Computed values

Sr<sub>2</sub>CuGaO<sub>3</sub>S in P4/nmm by HSE -> theoretical least direct gap 2.06 eV, theoretical band gap with spin-orbit coupling 2.06 eV; vs expt.: band gap 2.43 eV (powder, diffuse reflectance)
Mg2Si in Fm-3m by r2SCANh -> theoretical least direct gap 2.90 eV, density 2.01 g/cm³, energy above competing phases -89 meV/atom; vs expt.: smallest direct gap 2.1 eV (fluorite, Γ15 to Γ1 transition, from optical spectra), density 2 g/cm³ (300 K, X-ray)